| formula | symmetry | system | lab value | theory | remark | top optical phonon [cm-1] |
|---|---|---|---|---|---|---|
| AuF$_{3}$Li$_{2}$ | I4/mmm | - | - | PET-MAD-S 1.6 (machine-learned potential) | doubtful: it relaxed to a cell whose proportions differ from the given one's by over 8%; without LO-TO splitting | 499 |
| GaAlPSb | P3m1 | +1.12% shear strain between [1-100] and [0001] | - | PBEsol | without LO-TO splitting | 416 |
| MgO$_{3}$Si | C2/m | uniaxial strain ε = +1.5% along [010] | unstrained MgO3Si (R-3): highest zone-centre phonon = 802 cm⁻¹ (powder, 293 K, Raman spectroscopy) | SevenNet-0 (machine-learned potential) | without LO-TO splitting | 1004 |
| TiGe | F-43m | on the lattice of SnGe | - | PBE | without LO-TO splitting | 184 |
| WMo3Te8 | Imm2 | - | - | rVV10 | without LO-TO splitting | 271 |
| Ir2GeSi | P4/mmm | - | - | PBEsol | without LO-TO splitting | 397 |
| WO2 | - | sheet | - | PBE | without LO-TO splitting | 695 |
| 1T-PtSe$_{2}$ | P$\bar{3}$m1 | biaxially strained by +1.6% in the (0001) plane | - | optB88-vdW | doubtful: it relaxed to a cell whose proportions differ from the given one's by over 8%; without LO-TO splitting | 211 |
| Al$_{3}$Co | Pm$\bar{3}$m | uniaxial strain ∥ [111]: +3%, transverse dimensions constant | - | r2SCAN | without LO-TO splitting | 423 |
| Se$_{2}$W | P6$_{3}$/mmc | in the unit cell of WS$_{2}$ | unstrained Se2W (P63/mmc): highest zone-centre phonon = 310 cm⁻¹ (resonant Raman scattering) | rev-vdW-DF2 | without LO-TO splitting | 319 |
| β-tin Si | I4$_{1}$/amd | uniaxial strain ε = -1.2% along [110] | unstrained Si (diamond cubic, Fd-3m): highest zone-centre phonon = 520 cm⁻¹ (single crystal, micro-Raman) | r2SCAN | without LO-TO splitting | 337 |
| MnZnTe2 | P-3m1 | - | - | PBEsol | not the ground state; without LO-TO splitting | 161 |
| anti-CdI2-type OTi$_{2}$ | - | biaxially strained by -3% in the (0001) plane | - | PET-OMAD-S (machine-learned potential) | without LO-TO splitting | 539 |
| PbGe3 | P3m1 | on the lattice of SnGe3 | - | LDA | doubtful: differences from other cells or methods may come from unequal k-meshes, smearings or other settings; without LO-TO splitting | 275 |
| rhombohedral perovskite AlLaO$_{3}$ | - | uniaxial strain ε = +1.6% along [1$\bar{1}$00] | - | LDA | without LO-TO splitting | 766 |
| ordered W$_{0.5}$Mo$_{0.5}$O$_{3}$ | Fm$\bar{3}$m | - | - | PET-OMat-S (machine-learned potential) | without LO-TO splitting | 964 |
| BiSbV$_{6}$ | P$\bar{6}$m2 | - | - | PET-OMat-S (machine-learned potential) | without LO-TO splitting | 278 |
| K$_{2}$O$_{6}$SbTa | Fm$\bar{3}$m | - | - | PET-OMAD-S (machine-learned potential) | without LO-TO splitting | 855 |
| CaSe$_{6}$Sn$_{2}$Sr | P4/mmm | - | - | SevenNet-l3i5 (machine-learned potential) | without LO-TO splitting | 247 |
| alpha-quartz O$_{2}$Si | - | external pressure of 5 GPa | O2Si (P3221) at ambient pressure: highest zone-centre phonon = 1157 cm⁻¹ (1.5 K, infrared reflectivity fit) | PET-MAD-S 1.6 (machine-learned potential) | without LO-TO splitting | 1118 |
| HfPtS$_{4}$ | P2/m | - | - | PBE+D3(BJ) | without LO-TO splitting | 345 |
| ordered Hf$_{0.8}$Zr$_{0.2}$C | I4/mmm | - | - | PET-OMat-S (machine-learned potential) | without LO-TO splitting | 600 |
| NaSb | P4/mmm | in the unit cell of NaBi | - | PBEsol | without LO-TO splitting | 161 |
| C$_{3}$PbSi$_{2}$ | P3m1 | external pressure of 6 GPa | - | PET-OMat-S (machine-learned potential) | without LO-TO splitting | 887 |
| Cd$_{2}$Hg$_{3}$Se$_{3}$Te$_{2}$ | R3m | - | - | MACE-MPA-0 (machine-learned potential) | without LO-TO splitting | 164 |
| MoRe$_{2}$Ta | P2/m | - | - | PET-MAD-S 1.6 (machine-learned potential) | without LO-TO splitting | 200 |
| layered perovskite O$_{4}$Sr$_{2}$Ti | - | biaxially strained by -0.75% in the (100) plane | unstrained O4Sr2Ti (I4/mmm): highest zone-centre phonon = 578 cm⁻¹ (powder, Raman) | PET-MAD-S 1.6+D3(BJ) (machine-learned potential) | without LO-TO splitting | 583 |
| NiRu | P4/mmm | - | - | PBEsol | without LO-TO splitting | 243 |
| INPt$_{2}$ | P$\bar{4}$m2 | - | - | PET-OMAD-S (machine-learned potential) | doubtful: it relaxed to a cell whose proportions differ from the given one's by over 8%; without LO-TO splitting | 629 |
| Pt2Pd | P-3m1 | - | - | EAM (force field) | without LO-TO splitting | 177 |
| Zr3Si5C8 | P3m1 | -1% uniaxial strain along [0001] | - | PBE | without LO-TO splitting | 874 |
| AlSb | F$\bar{4}$3m | - | highest zone-centre phonon = 319 cm⁻¹ (infrared reststrahlen reflectivity) | BLYP | without LO-TO splitting | 290 |